DFT results

At the DFT-PBE level, NaPt<sub>3</sub>B (P6/mmm) shows a density of electronic states g(E) within roughly 0.4 eV on either side of the Fermi level of 0.290 states/eV per atom.

According to DFT (LDA), V<sub>2</sub>CrTa<sub>3</sub>C<sub>6</sub> (P-6) has a formation energy per atom of 0.02 eV per atom.

According to PET-MAD-S 1.6+D3(BJ) (machine-learned potential), ordered In<sub>0.5</sub>Ga<sub>0.5</sub>Sb(11-20) surface (P3m1) (4.5 Å film) has an E<sub>surf</sub> of 0.49 J/m².

According to DFT-PBE, Zr<sub>2</sub>NbN<sub>3</sub>(10-10) surface (P-3m1) (5.5 Å film) has a density of electronic states g(E) within roughly 0.2 eV on either side of the Fermi level of 0.621 states/eV per atom.

According to PET-MAD-S 1.6 (machine-learned potential), ordered Cd<sub>0.25</sub>Mg<sub>0.75</sub>Se<sub>0.25</sub>S<sub>0.75</sub> (Pmm2) has a formation energy per atom of -1.43 eV per atom.

At the AM05 level, the (001) surface of moganite (SiO2) (C2/c) (13.7 Å film) shows an E<sub>vac</sub> − E<sub>CBM</sub> of 4.70 eV. When SiO2 (amorphous) is measured, the electron affinity is 0.9 eV (298 K).

According to rSCAN, Zr4C3N (Pm-3m) has a density of electronic states g(E) within roughly 0.4 eV on either side of the Fermi level of 0.185 states/eV per atom.

According to DFT-PBEsol, β-Y<sub>2</sub>Si<sub>2</sub>O<sub>7</sub> (remark: doubtful: it includes the strain energy of another functional's geometry) has a formation energy per atom of -3.27 eV per atom.

According to DFT (LDA), CaSn (Cmcm) has a formation energy per atom of -0.74 eV per atom. When it is measured, the formation enthalpy is -38 kcal/mol (298 K).

At the EAM (force field) level, Fe<sub>4</sub>CoNi<sub>3</sub>Al<sub>8</sub> (Pm-3m) shows a cell volume per atom of 13.3 Å3/atom.

At the DFT (LDA) level, Al4AsP3 (P-43m) shows a birefringence Δn (n<sub>e</sub> − n<sub>o</sub>) of 0.000.

According to DFT-PBE, Nb<sub>2</sub>CTe(100) surface (Imm2) (4.8 Å film) has an E<sub>surf</sub> of 0.99 J/m².

At the BLYP level, a neutral oxygen vacancy in IrO<sub>2</sub> (P4<sub>2</sub>/mnm) (24-atom cell, Ir-rich) (remark: doubtful: it includes the strain energy of another functional's geometry) shows a ΔE<sub>f</sub> of 1.82 eV.

At the WC level, a neutral indium interstitial in InP (32-atom cell, P-rich) (remark: doubtful: it includes the strain energy of another functional's geometry) shows a ΔE<sub>f</sub> of 3.74 eV.

According to DFT-PBEsol, Zr<sub>3</sub>CN<sub>2</sub> (P-3m1) has a cell parameter a of 3.253 Å and a cell length c of 7.950 Å.

At the DFT-PBEsol level, nitrogen replacing oxygen in geikielite (MgTiO<sub>3</sub>) (16.7% N) shows a net spin magnetization integrated over the cell of 1 μ_B and a max. atomic spin moment m<sub>s</sub> of 0.509 μ_B.

At the PET-OMat-S (machine-learned potential) level, GaAlNP (P3m1) shows a formation energy per atom of -0.51 eV per atom.

At the WC level, a neutral hafnium vacancy in ordered Hf<sub>0.5</sub>Ti<sub>0.5</sub>Si<sub>2</sub> (P2<sub>1</sub>/m) (24-atom cell, from the pure elements) (remark: doubtful: it includes the strain energy of another functional's geometry) shows a ΔE<sub>f</sub> of 3.31 eV.

According to DFT-PBEsol, A15 Mo<sub>3</sub>Pt (Pm-3n) has a cell parameter a of 4.958 Å. As measured, it has a = 4.987 Å (diffraction).

At the DFT-PBE level, a neutral arsenic vacancy in NiAs<sub>2</sub>O<sub>6</sub> (P-31m) (27-atom cell) (remark: doubtful: the moment doesn't fit the electron count, so bands are partly filled on this k-mesh) shows a net spin magnetization integrated over the cell of 6.472 μ_B and a max. atomic spin moment m<sub>s</sub> of 1.231 μ_B.

According to GFN1-xTB (tight binding), ordered In<sub>0.625</sub>Ga<sub>0.125</sub>Al<sub>0.25</sub>N (Pm) has an alloy formation enthalpy from the Pmc21 parent compounds Ga<sub>3</sub>AlN<sub>4</sub> and In<sub>3</sub>AlN<sub>4</sub> of -23.97 meV atom⁻¹.

According to PBE0@PBE, a neutral phosphorus antisite on the gallium site (site 2 of 5) in Ga<sub>5</sub>AlP<sub>6</sub> (P3m1) (36-atom cell) (remark: doubtful) has a calculated largest gap near E<sub>F</sub> of 1.136 eV.

According to RPBE, Ni<sub>3</sub>Si(111) surface (Pm-3m) (10.0 Å film) has an E<sub>vac</sub> − E<sub>F</sub> of 4.84 eV.

At the DFT-PBEsol level, lithium replacing gallium in YGa<sub>2</sub> (P6/mmm) (1 in 16) (remark: doubtful) shows a substitutional energy of 0.63 eV.

According to RPBE, MnP-type NiSi(001) surface (8.5 Å film) has a density of electronic states g(E) within roughly 0.2 eV on either side of the Fermi level of 0.523 states/eV per atom.

According to DFT-PBE, the (111) surface of diamond cubic Si (Fd-3m) (9.5 Å film, hydrogen-capped) has a calculated minimum direct band gap of 1.742 eV. Experiment gives bulk Si (Fd-3m) a smallest direct gap of 3.4 eV (298 K, at Γ).

At the DFT-PBEsol level, fluorite-type SrF<sub>2</sub> shows a cell volume per atom of 15.9 Å3/atom. When it is measured, the volume is 16.26 Å³/atom (diffraction).

At the DFT (r2SCAN) level, tungsten replacing tantalum in half-Heusler TaRuSb (1 in 8) (remark: doubtful: the moment doesn't fit the electron count, so bands are partly filled on this k-mesh) shows a calculated largest gap near E<sub>F</sub> of 0.500 eV and a calculated gap between the highest occupied and lowest unoccupied levels of 0.000 eV.

According to DFT-PBEsol, MnFe3 (Cmmm) has a cell volume per atom of 10.8 Å3/atom.

At the MACE-MPA-0 (machine-learned potential) level, a neutral chlorine interstitial in α-CsCl (Pm-3m) (32-atom cell, Cl-rich) shows a ΔE<sub>f</sub> of 0.49 eV.

According to DFT (r2SCAN), a sheet of MoSeTe (P-3m1) (1 layer) (remark: doubtful) has an ionization energy of 4.93 eV.

At the DFT (LDA) level, a sheet of Ga2TeS (remark: doubtful) shows an E<sub>vac</sub> − E<sub>CBM</sub> of 4.00 eV.